Al5As4Sb in R3m, +0.8% uniaxial deformation along [0001] by PET-OMat-S (machine-learned potential) → volume 25 Å³ per atom
In2GaAs3 in Imm2 by rev-vdW-DF2 → volume 28 Å³ per atom
Rh2Cu3Al3 in P-6m2 by GGA-PBE → lattice constant a 4.202 Å, lattice constant c 7.652 Å, density 6.776 g/cm³, mean distance to the nearest neighbour 2.458 Å
HfTi2NiSi4 in Pm, -0.5% uniaxial deformation along [001] by GGA-PBEsol → longest distance from Si to its first shell of neighbours 2.794 Å, mean transverse strain 0.181 %
TiNbRu4PtAl3 in Amm2 by GGA-PBEsol → formation energy -0.7 eV per atom
RhCu2 in I4/mmm by GGA-PBE (remark: doubtful) → magnetic moment 0.1 μB per atom
Bi2FeAlO6 in P4/mmm by PET-OMat-S (machine-learned potential) → volume 11 Å³ per atom
NaSnP in P6_3mc by r²SCAN → static dielectric constant 14
Pb2ZrTiO6 in P4mm by mBJ → computed smallest direct gap 3.733 eV
CuFe7C2 in P4/mmm, -1.5% biaxial strain in the (001) plane by GGA-PBEsol → density of states at the Fermi level 0.552 states/eV per atom, spin polarisation near the Fermi level -28.04 %, largest spin moment on one atom 2.965 μB
protoenstatite (MgSiO3), (010) in-plane biaxial strain of -3% by MACE-MPA-0 (machine-learned potential) → energy relative to the unstrained cell 14.39 meV/atom, mean in-plane stress, positive in tension -7.103 GPa
In2SeS in P-6m2 by PET-OMat-S+D3(BJ) (machine-learned potential) → elastic constant C44 10.47 GPa, Poisson's ratio (Hill average) 0.279
GeWO5 in I4mm by GGA-PBE → volume 16 Å³ per atom
rhombohedral Al4C3 by GGA-PBEsol → computed band gap 1.2 eV; vs measured: band gap 3.0 eV (approximate value)
rocksalt PbTe in Fm-3m, +1.2% uniaxial deformation along [001] by PBE0@PBE → computed band gap 1.6 eV; vs measured: unstrained PbTe (Fm-3m): band gap 0.3 eV (approximate)
Ga2Al3P3As2 in R3m by PET-OMat-S (machine-learned potential) → volume 22 Å³ per atom
AlVS4 in I-4 by PET-OMat-S (machine-learned potential) → shear modulus (Hill average) 11.06 GPa, Young's modulus (Hill average) 26.35 GPa, elastic constant C11 25.71 GPa, elastic constant C12 0.97 GPa, elastic constant C13 11.56 GPa, elastic constant C33 37.62 GPa
SnNCl in P3m1, uniaxial [1-100] strain of -3%, laterally clamped by PET-OMAD-S+D3(BJ) (machine-learned potential) → energy relative to the unstrained cell 10.13 meV/atom, uniaxial stress, positive in tension -6.403 GPa
TaN in P-6m2, fixed VN cell by GGA-PBE → density of states within about 0.2 eV of the Fermi level 0.080 states/eV per atom
NaMgSb in P4/nmm by GGA-PBE → volume 28 Å³ per atom; vs measured: volume 27.57 Å³/atom (diffraction)
HfGeSi2O8 in I-4m2 by LAK → electron effective mass 0.41 electron masses
Fe2O3 in R-3c, (0001) in-plane biaxial strain of -1% by PET-OMat-S (machine-learned potential) → volume 11 Å³ per atom; vs measured: unstrained Fe2O3 (R-3c): volume 10.06 Å³/atom (diffraction)
Pb2SnS2Te in Imm2 by PET-OMat-S (machine-learned potential) (remark: without LO-TO splitting) → highest zone-center phonon 187 cm⁻¹
ferroelectric LiNbO3, +2.4% uniaxial deformation along [11-20] by SevenNet-0 (machine-learned potential) → energy relative to the unstrained cell 2.325 meV/atom, uniaxial stress, positive in tension 2.782 GPa
InAlN2 in P3m1, (0001) in-plane biaxial strain of -0.5% by LAK → hole mass (harmonic mean over directions) 0.553 m_e, energy relative to the unstrained cell 0.850 meV/atom, mean in-plane stress, positive in tension -1.718 GPa
hexagonal BN, -0.8% uniaxial deformation along [1-100] by rev-vdW-DF2 → lattice constant a 2.496 Å, lattice constant c 6.545 Å, density 2.323 g/cm³, mean distance to the nearest neighbour 1.441 Å, shortest distance from N to its first shell of neighbours 1.441 Å, longest distance from N to its first shell of neighbours 1.447 Å; vs measured: unstrained BN (h-BN, P63/mmc): density 2.27 g/cm³; unstrained BN (hexagonal (h-BN), P63/mmc): a = 2.504, c = 6.66 Å
Al2NP in P3m1, P = 10 GPa by HSEsol → computed smallest direct gap 0.216 eV
rutile TiO2 in P4_2/mnm, +3% uniaxial deformation along [001] by MACE-MPA-0 (machine-learned potential) → energy relative to the unstrained cell 9.716 meV/atom, uniaxial stress, positive in tension 9.597 GPa
cubic ScPb2TaO6 by HSEsol → computed smallest direct gap 3.976 eV
monoclinic GaAlO3, (001) in-plane biaxial strain of +0.75% by PBE0@PBE → computed smallest direct gap 5.933 eV; vs measured: GaAlO3 (alloy, R-3c): band gap 6.45 eV (film, XPS energy-loss onset)
In5GaTe4Se2, sheet, +2% biaxial strain in its plane by GGA-PBEsol → mean distance to the nearest neighbour 2.691 Å, height between the outermost atoms 5.601 Å, shortest distance from Se to its first shell of neighbours 2.489 Å, longest distance from Se to its first shell of neighbours 2.693 Å
BaPbTi2O6 in I4mm by GGA-PBE → density 6.248 g/cm³, mean distance to the nearest neighbour 2.021 Å, lattice constant a 5.490 Å, lattice constant c 9.457 Å, mean distance from the Pb site to its 12 nearest neighbours 2.922 Å